compound & space group & case & experiment & theory & remark & result \\
\hline
FeCoNi2 & Pmm2, orthorhombic & - & - & PBE & - & V/N 11.2 Å³ per atom \\
InBi (indium bismuthide) & P4/nmm, tetragonal & - & - & r²SCAN+D3(BJ) & - & D(E) averaged from about 0.2 eV below to about 0.2 eV above E_F 0.267 states/eV per atom \\
NaCl-type lutetium monosulfide & - & - & volume 19.21 Å³/atom (diffraction) & PBE & - & V/N 19.6 Å³ per atom \\
Co2Ni2SiGe3 & Pm, monoclinic & - & - & r²SCAN & - & mass per unit volume 7.812 g/cm^3; ⟨d_NN⟩ 2.307 angstrom; a-axis length 5.133 angstrom; b lattice parameter 3.381 angstrom; c 5.894 angstrom; cell angle beta (conventional cell) 90.35 degrees \\
Cu3Al & Pmmn & -0.5% biaxial strain in the (010) plane & - & PBE & - & a-axis length 4.219 angstrom; b lattice parameter 5.232 angstrom; c 4.521 angstrom; mass per unit volume 7.242 g/cm^3; ⟨d_NN⟩ 2.590 angstrom; distance from aluminum to the closest atom in its first coordination shell 2.594 angstrom \\
Zr3Al3C5 & P63/mmc & -0.5% uniaxial strain along [1-100] & - & PET-OMat-S (machine-learned potential) & - & V/N 12.3 Å³ per atom \\
Mg2H2GeO5 & Imm2 & - & - & PBE+D3(BJ) & - & average electron effective mass 0.45 mₑ \\
TaSi & P63/mmc, hexagonal & under 3 GPa & - & optB88-vdW & - & min. optical phonon freq. at Γ (imag. as negative) 70.00 cm-1 \\
rock-salt AgCl & Fm-3m & +1% biaxial strain in the (001) plane, other dimensions held & - & LDA & - & ⟨d_NN⟩ 2.677 angstrom; distance from chlorine to the closest atom in its first coordination shell 2.677 angstrom; maximum distance from Cl to its first-shell neighbors 2.704 angstrom \\
Na4SnO4 (sodium orthostannate) & P-1, triclinic & ε_[001] = -4.5%, uniaxial & - & PBEsol & - & energy relative to the unstrained structure 4.981 meV/atom; σ (uniaxial, tension positive) -2.234 GPa \\
CdZn2Te3 & Cm, monoclinic & ordering with Cm symmetry, 44% of pairs unlike & - & PBEsol & - & average electron effective mass 0.07 mₑ \\
TiMo2AlCo8 & P3m1, trigonal & - & - & rev-vdW-DF2 & - & D(E) averaged from about 0.4 eV below to about 0.4 eV above E_F 1.441 states/eV per atom; spin polarization near the Fermi level -4.06 %; largest atomic spin magnetic moment 0.747 Bohr magnetons \\
Ni2HgSi & P4/mmm, tetragonal & under 12 GPa & - & LDA & - & D(E) averaged from about 0.2 eV below to about 0.2 eV above E_F 0.334 states/eV per atom; mean carrier speed at the Fermi energy 6.451 10⁵ m/s \\
Ga2PCl & R3m, rhombohedral & - & - & PBE0@PBE & - & theoretical band gap E_g 2.96 eV \\
SrPbTi2O6 & P4/mmm, tetragonal & +1% (001) biaxial strain & - & r²SCAN+rVV10 & - & V/N 12.1 Å³ per atom \\
Li2TaNbO6 & R3, rhombohedral & - & - & RPBE & doubtful & average electron effective mass 3.04 mₑ \\
SbScO3 & P4mm & - & - & rev-vdW-DF2 & - & mass per unit volume 5.104 g/cm^3; ⟨d_NN⟩ 2.041 angstrom; a-axis length 3.761 angstrom; c 4.940 angstrom; mean distance d_avg of the 5 nearest atoms from the Sc site 2.036 angstrom \\
RuV2WO10 & Pmn21, orthorhombic & - & - & PBE & - & D(E) averaged from about 0.4 eV below to about 0.4 eV above E_F 0.283 states/eV per atom \\
BiAs & R3m & on the lattice of SbAs & - & PBEsol & - & D(E) averaged from about 0.2 eV below to about 0.2 eV above E_F 0.073 states/eV per atom \\
AuAg5Cl6 & R3 & - & - & PET-OMat-S (machine-learned potential) & - & V/N 27.2 Å³ per atom \\
TaVO5 & Pm, monoclinic & lattice parameters set to TaNbO5 values & - & AM05 & - & theoretical band gap E_g 0.49 eV \\
Ba2SnZrO6 & P4/mmm, tetragonal & - & BaZr0.5Sn0.5O3 (alloy, Pm-3m): band gap 4.2 eV (UV-vis diffuse reflectance at room temperature) & PBE+D3(BJ)-ATM & - & theoretical band gap E_g 2.23 eV \\
ordered ZnSe0.5Te0.5 & Pmn21, orthorhombic & ordering with Pm symmetry, 50% of pairs unlike & - & r²SCAN & doubtful: it includes the strain energy of another functional's geometry & ΔE vs. P3m1 order -6.522 meV/atom \\
ZrAl2Pb & Pmm2, orthorhombic & lattice parameters set to ZrAl2Sn values & - & PBE & - & ⟨d_NN⟩ 2.933 angstrom; mean distance d_avg of the 12 nearest atoms from the Pb site 3.074 angstrom \\